We ran DFT-r2SCAN on ZrCoNiSi2 (I-4m2, #119) (-2% uniaxial strain along [001]) and found that its atomic volume is 13 Å^3/atom.
We ran DFT-r2SCAN on Ga2B2P3Sb (R3m) (on the lattice of Al2B2P3Sb) and found that its calculated E_g (direct) is 0.776 eV.
When Cs2ThAu2Se4 (C2/m, #12) is calculated with PET-MAD-S 1.6 (machine-learned potential), the polycrystalline shear modulus in the Voigt-Reuss-Hill approximation is 10.09 GPa, the Young's modulus (Voigt–Reuss–Hill average) is 26.05 GPa, the polycrystalline Poisson's ratio ν (Hill average) is 0.291, the longitudinal wave velocity of the polycrystalline aggregate is 2.265 km/s, the aggregate shear-wave velocity V_S is 1.230 km/s and the Debye temperature Θ_D from the average sound velocity is 126.8 K.
We ran DFT-r2SCAN on Mg2CdZnTe4 (P-4m2, #115) (+1% biaxial strain in the (110) plane) (remark: without LO-TO splitting) and found that its ω_max(Γ) is 290 cm⁻¹.
When VGe2 (Fddd, #70) is calculated with DFT-PBEsol, the wavenumber of the lowest-lying optical phonon at the Brillouin zone centre (negative if imaginary) is 97.01 cm⁻¹.
When fluorite-type PtSn2 (+1% biaxial strain in the (111) plane) is calculated with DFT-HSE06, the calculated energy gap is 0.0 eV.
We ran AM05 on ZnO (-2.25% biaxial strain in the (10-10) plane) and found that its E_strained − E_unstrained is 7.249 meV atom⁻¹ and its average in-plane normal stress (+ tensile, − compressive) is -4.104 GPa.
When Be2ZnHgS4 (P-42m, #111) (-1% biaxial strain in the (001) plane) is calculated with DFT-HSE06, the wavenumber of the lowest-lying optical phonon at the Brillouin zone centre (negative if imaginary) is 69.75 cm⁻¹.
We ran r²SCAN+D3(BJ) on Ba2IrCu (R3m, #160) (at 2 GPa) and found that its mean density of states in a window of roughly ±0.2 eV centred on E_F is 0.394 states/eV per atom.
We ran DFT-r2SCAN on BaSr2Mg2O5 (C2/m, #12) and found that its atomic volume is 15 Å^3/atom.
When La3HF2Cl6 (Cm, #8) is calculated with r²SCAN+D3(BJ), the mean H–neighbor distance (3 nearest neighbors) is 2.346 Å and the mean F–neighbor distance (3 nearest neighbors) is 2.405 Å.
When Al3BP3As (Pmm2, #25) (+0.5% biaxial strain in the (001) plane) is calculated with DFT-r2SCAN, the E_strained − E_unstrained is 0.463 meV atom⁻¹ and the average in-plane normal stress (+ tensile, − compressive) is 0.812 GPa.
When AuCuGa2Te4 (I-42m, #121) is calculated with DFT-PBEsol, the atomic volume is 28 Å^3/atom.
When NaLiCdO2 (C2/m, #12) is calculated with DFT-PBEsol (remark: without LO-TO splitting), the ω_max(Γ) is 544 cm⁻¹.
We ran DFT-PBEsol on D022 NbNi3 (+1% uniaxial strain along [110], other dimensions held) and found that its mean density of states in a window of roughly ±0.2 eV centred on E_F is 0.423 states/eV per atom, its avg. Fermi velocity v_F is 3.986 10⁵ m/s, its E_strained − E_unstrained is 1.413 meV atom⁻¹ and its applied uniaxial stress (σ > 0 for tension) is 3.692 GPa.
Experimentally, LaAgOS (P4/nmm) has a volume of 18.74 Å³/atom (diffraction). When LaAgOS (P4/nmm) is calculated with PET-OMAD-S (machine-learned potential), the atomic volume is 18 Å^3/atom.
We ran DFT-PBEsol on Fe3Cu4Ga (P4/mmm, #123) (on the lattice of Fe3Co4Ga) and found that its mean density of states in a window of roughly ±0.2 eV centred on E_F is 0.667 states/eV per atom, its spin polarisation near the Fermi level is -44.94 % and its maximum site-projected spin moment is 2.508 μ_B.
When Zr2Au (C2/m) is calculated with PET-OMat-S (machine-learned potential), the enthalpy of formation is -0.4 eV/atom.
When LiHfNO (P-6m2, #187) is calculated with DFT-PBEsol, the enthalpy of formation is -2.2 eV/atom.
We ran DFT (LDA) on B1 GaN (+2% uniaxial strain along [001]) and found that its E_strained − E_unstrained is 2.864 meV atom⁻¹ and its applied uniaxial stress (σ > 0 for tension) is 4.901 GPa.
We ran DFT (LDA) on SrCaPd2Zn (Imm2, #44) (remark: doubtful: it includes the strain energy of another functional's geometry) and found that its enthalpy of formation is -0.6 eV/atom.
When La3InO (P4/mmm, #123) is calculated with DFT-PBEsol, the compression modulus is 64 GPa.
When Sb4Se3 (Pnma, #62) (at 1 GPa) is calculated with r²SCAN+D3(BJ), the atomic volume is 31 Å^3/atom.
When HfZrTi2Ni4Ge4 (Pm, #6) (+3.38% shear strain between [010] and [001]) is calculated with r²SCAN+rVV10, the E_strained − E_unstrained is 5.203 meV atom⁻¹ and the shear component of the stress tensor is 3.161 GPa.
When GaGeS (C2/m, #12) is calculated with DFT-HSE06, the calculated energy gap is 0.4 eV.
We ran DFT-PBEsol on Ti2GaC (R3m, #160) and found that its wavenumber of the lowest-lying optical phonon at the Brillouin zone centre (negative if imaginary) is 116.8 cm⁻¹.
We ran DFT-HSE06 on Rh5Cu (P4/mmm) and found that its calculated energy gap is 0.0 eV.
As measured, CuGaS0.5Se1.5 (alloy, I-42d) at ambient pressure has a band gap of 1.87 eV (experimental value quoted from Samanta). When Cu2Ga2Se3S (C2, #5) (at 3 GPa) is calculated with r²SCAN+rVV10, the calculated energy gap is 0.9 eV.
In experiments on HfPd (Cmcm), the formation enthalpy is -134.8 kJ/mol (high-temperature mixing calorimetry at 1400 K). We ran DFT-r2SCAN on HfPd (P4/nmm) and found that its enthalpy of formation is -0.6 eV/atom.
Measurements on ZnGa2O4 (Fd-3m) find a thermal conductivity of 22.1 W/(m K) (single crystal, 295 K, laser flash diffusivity). When ZnGa2O4 (Imma, #74) is calculated with DFT-r2SCAN, the wavenumber of the lowest-lying optical phonon at the Brillouin zone centre (negative if imaginary) is 103.4 cm⁻¹, the average lattice thermal conductivity at 300 K is 19.73 W/(m·K) and the Tr(κ_L)/3 at 300 K with zero isotopic mass variance is 20.10 W/(m·K).
When K5H4Br (Immm, #71) is calculated with DFT-r2SCAN (remark: without LO-TO splitting), the ω_max(Γ) is 723 cm⁻¹.
We ran DFT-PBEsol on CdGaAlSTe2Se (P1, #1) and found that its atomic volume is 28 Å^3/atom.